Computed values

formula  space group  system  functional  remark  result  experiment
Sr₂HfO₄  Pbam, no. 55  -  G0W0 from r²SCAN (with r²SCAN's spin-orbit coupling added)  -  computed minimum direct band gap (G0W0+SOC) 5.66 eV; computed energy of the minimum direct gap above E_g in G₀W₀ with SO coupling 0.00 eV  -
Ca₂IrO₄  P6̄2m, no. 189  -  r2SCAN  -  spectral width of the hyperbolic region 0.46 eV; metric chroma (C*) 4; CIELAB L* 49; a* value -4; colour coordinate b* -1; solar absorptance α_s (flat surface) 82 %  -
ordered BeTe₀.₆Se₀.₄  I4̄m2, no. 119  -  perturbation theory (r²SCAN)  -  ion-clamped dielectric constant passed to AMSET 6.4  -
Y2SiP  Cmcm  -  HSE06  -  computed bandgap 0.00 eV  -
CuGePS  R3m  (0001) surface  r²SCAN+rVV10  -  surface energy per unit area 0.70 J m-2  -
Y₂GeAs  R3̄m, no. 166  -  r²SCAN+rVV10, from the optical spectrum  -  Drude plasma frequency 4.06 eV  -
tetragonal calcium titanate  -  -  HSE06  -  computed bandgap 3.84 eV  CaTiO3 (Pnma): band gap 3.2 eV (powder, 295 K, UV-vis absorption)
ordered In₁.₅Al₀.₅O₃  R3̄, no. 148  -  r2SCAN  -  r2SCAN phonon thermal conductivity in the a direction at 300 K from Boltzmann transport theory 13.62 W m⁻¹ K⁻¹; phonon thermal conductivity along b at 300 K from r²SCAN Boltzmann transport calculations 13.62 W m⁻¹ K⁻¹; c-axis phonon thermal conductivity κ_ph at T = 300 K (Boltzmann transport equation, r²SCAN meta-GGA) 11.24 W m⁻¹ K⁻¹; phonon mean free path at 50% cumulative lattice thermal conductivity at 300 K (BTE, r2SCAN) 129.5 nm; average lattice thermal conductivity κ_L at 300 K without isotope scattering (Boltzmann transport equation, r2SCAN) 12.83 W m⁻¹ K⁻¹; fractional four-phonon contribution to the inverse lifetime of heat-carrying phonons at 300 K from Boltzmann transport theory at the r2SCAN level 2.7 %  -
ScHf  P6̄m2, no. 187  -  anisotropic Eliashberg theory in r²SCAN  -  anisotropic Migdal–Eliashberg critical temperature T_c calculated with r²SCAN 3.1 K  -
CdSbSe₂Cl  Pnma, no. 62  -  r²SCAN+rVV10  -  mass density 5.57 g cm⁻³; formation energy with respect to competing phases -6 meV per atom; E_coh per atom 2.89 eV per atom  -
Sc₃Te₂S₂  C2/m, no. 12  -  the Boltzmann equation for a metal (r²SCAN, scaled by Ziman's formula, with PBEsol's spin-orbit correction)  -  r2SCAN Ziman electron-phonon resistivity at 77 K, SOC-corrected where applicable 5.63 μΩ·cm  -
InAl₂N₃  P6₃mc, no. 186  -  G0W0 with the Wannier-Mott model (from r²SCAN)  -  G0W0-BSE energy of the first direct exciton 2.69 eV  -
Ba₃Sc₄O₉  R3̄m, no. 166  -  r²SCAN0  -  volume 14.2 Å³/atom  -
monoclinic lithium stannate  C2/c, no. 15  -  r2SCAN  -  net magnetization 0.00 μB/atom  -
Ca₂ZnO₃  Cmcm, no. 63  -  r2SCAN  -  net magnetization 0.00 μB/atom  -
La₄ThSb₅  I4/m, no. 87  -  PBEsol  -  modulus of elasticity in shear 34 GPa; elastic modulus (E) 86 GPa  -
Y2ScN3  P-3m1  -  HSE06  -  computed smallest valence-to-conduction band separation at the same k-point 1.64 eV  -
Sr₄Ir₂O₉  P3̄m1, no. 164  -  r2SCAN  the magnetic order is undecided  maximum local magnetic moment 0.81 μB; saturation magnetisation μ_0M_s 0.22 T; abs((N_↑ − N_↓)/(N_↑ + N_↓)) at E_F 100 %; energy by which FM order is favored over the best competing order 2 meV per magnetic atom  -
Zn2TiON2  Cmc21  (111) surface  r2SCAN  -  surface energy per unit area 1.47 J m-2  -
W₂NiB₂  Immm, no. 71  (011) facet, no spin  r2SCAN  -  vacuum work function 4.69 eV  -
Ag2InGaO4  P-3m1  -  HSE06  -  computed bandgap 1.76 eV  -
YSc(BO3)2  R-3  -  HSE06  -  computed bandgap 6.61 eV  -
sulvanite copper niobium selenide  P4̄3m, no. 215  -  r2SCAN  -  mass density 5.49 g cm⁻³; formation energy with respect to competing phases -95 meV per atom; E_coh per atom 4.14 eV per atom  -
Sc₅SbTe₄  I4/m, no. 87  -  r²SCAN, from the Fermi surface  -  mean intraband plasma frequency 4.26 eV  -